DFT results

In experiments on KNbO3 (Amm2), the volume is 12.94 Å³/atom (diffraction). orthorhombic KNbO$_3$ (space group Amm2) was studied in DFT-r2SCAN, where its cell volume per atom equals 13.0 Å3/atom.
Within DFT-PBE, KLaZr2O6 (space group Pmm2) is found to have a cell volume per atom of 14.5 Å3/atom.
Within DFT-PBEsol, orthorhombic La$_3$Ni$_4$Si$_4$ (space group Immm) (under biaxial strain of -1% in the (001) plane) is found to have a cell volume per atom of 17.8 Å3/atom.
Within MACE-MPA-0 (machine-learned potential), Ba₂HfNbO₆ (space group P4/mmm) is found to have a cell volume per atom of 14.6 Å3/atom.
tetragonal BiCl$_6$Cs$_2$In (space group P4/mmm) was studied in MACE-MPA-0 (machine-learned potential), where its cell volume per atom equals 36.6 Å3/atom.
Within PET-OMAD-S+D3(BJ) (machine-learned potential), monoclinic Br$_2$CdCl$_2$Hg (space group P2$_1$/m) (ordered P21/m structure with 0% unlike-atom pairs) is found to have a cell volume per atom of 25.6 Å3/atom.
Experimentally, Bi (R-3m) has a volume of 35.07 Å³/atom (78 K, diffraction). rhombohedral Bi (space group R$\bar{3}$m) was studied in DFT (LDA), where its cell volume per atom equals 34.0 Å3/atom.
rhombohedral CSi$_7$ (space group R3) was studied in DFT-PBEsol, where its cell volume per atom equals 15.6 Å3/atom.
tetragonal IrO$_6$W (space group P4/mmm) (under biaxial strain of -1% in the (100) plane) was studied in PET-MAD-S 1.6 (machine-learned potential), where its cell volume per atom equals 13.3 Å3/atom.
orthorhombic Mo$_2$Ti (space group Fmmm) was studied in DFT-PBE, where its cell volume per atom equals 16.0 Å3/atom.
Within DFT-PBE, CrMn3O8 (space group C2/m) is found to have a cell volume per atom of 9.4 Å3/atom.
trigonal Ga$_2$In$_2$SSe$_3$ (space group P3m1) (+0.5% uniaxial deformation along [1$\bar{1}$00]) was studied in r²SCAN+D4, where its cell volume per atom equals 26.4 Å3/atom.
orthorhombic MoO$_9$W$_2$ (space group Cmmm) (-1.5% uniaxial deformation along [010]) was studied in PET-OMAD-S (machine-learned potential), where its cell volume per atom equals 14.8 Å3/atom.
Within PET-MAD-S 1.6 (machine-learned potential), tetragonal AlIn$_2$Sb$_3$ (space group I$\bar{4}$m2) is found to have a cell volume per atom of 33.0 Å3/atom.
Within DFT-PBEsol, cubic As$_3$Ga$_4$Sb (space group P$\bar{4}$3m) is found to have a cell volume per atom of 24.4 Å3/atom.
Within PET-OMat-S (machine-learned potential), KLiS2 (space group P3m1) is found to have a cell volume per atom of 24.7 Å3/atom.
As measured, HgS (F-43m) has a volume of 25.05 Å³/atom (diffraction). wurtzite HgS was studied in DFT (LDA), where its cell volume per atom equals 24.8 Å3/atom.
Within PET-MAD-S 1.6 (machine-learned potential), monoclinic NbPS$_5$ (space group Pm) (remark: doubtful: it relaxed to a cell whose proportions differ from the given one's by over 8%) is found to have a cell volume per atom of 27.4 Å3/atom.
When Ca3GeO (Pm-3m) is measured, the volume is 21.14 Å³/atom (diffraction). Within DFT-r2SCAN, cubic antiperovskite Ca$_3$GeO is found to have a cell volume per atom of 21.0 Å3/atom.
Within PET-OMat-S+D3(BJ) (machine-learned potential), rhombohedral Cu$_3$SeTaTe$_3$ (space group R3m) (under biaxial strain of +2.4% in the (10$\bar{1}$0) plane) is found to have a cell volume per atom of 24.7 Å3/atom.
TiGeSi (space group C2/c) was studied in DFT-PBE, where its cell volume per atom equals 15.1 Å3/atom.
Ge7Si (space group P3m1) was studied in DFT-PBE, where its cell volume per atom equals 23.4 Å3/atom.
tetragonal CdTe$_2$Zn (space group P$\bar{4}$m2) (under biaxial strain of +2.4% in the (001) plane) was studied in DFT-PBE, where its cell volume per atom equals 33.6 Å3/atom.
In the lab, unstrained CdS (F-43m) shows a volume of 24.81 Å³/atom (diffraction). Within RPBE, zinc-blende CdS (space group F-43m) (+1.5% uniaxial strain along [111]) is found to have a cell volume per atom of 27.3 Å3/atom.